formula  symmetry  case  functional  remark  result  observed
Ga2Au5Ag  I4/mmm  -  SOGGA  -  volume 16.5 Å³ per atom  -
Lu3N2  P-3m1  -  DFT-HSE06  -  energy of formation -1.47 eV per atom  -
Al2ScSi  I-4m2  -  DFT-PBEsol  -  energy of formation -0.45 eV per atom  -
WZrTa2Ge2  I4mm  -  PET-MAD-S 1.6 (machine-learned potential)  without LO-TO splitting  top optical phonon 279 cm⁻¹  -
CdBaOPo  P63mc  -  PET-MAD-S 1.6 (machine-learned potential)  -  bulk modulus 44 GPa  -
FeTe  P63/mmc  -  DFT-r2SCAN  -  volume 20.0 Å³ per atom  volume 17.67 Å³/atom (diffraction)
Sr2AuBiO6  C2/m  +1.6% biaxial strain in the (010) plane, other dimensions held  MACE-MPA-0+D3(BJ) (machine-learned potential)  -  energy relative to the unstrained cell 4.721 meV/atom; mean in-plane stress, positive in tension 2.978 GPa  -
TiMo2TaSi4  Pmm2  +1.5% uniaxial strain along [010]  DFT-PBEsol  -  lowest optical phonon at the zone centre (negative if imaginary) 96.81 cm⁻¹  -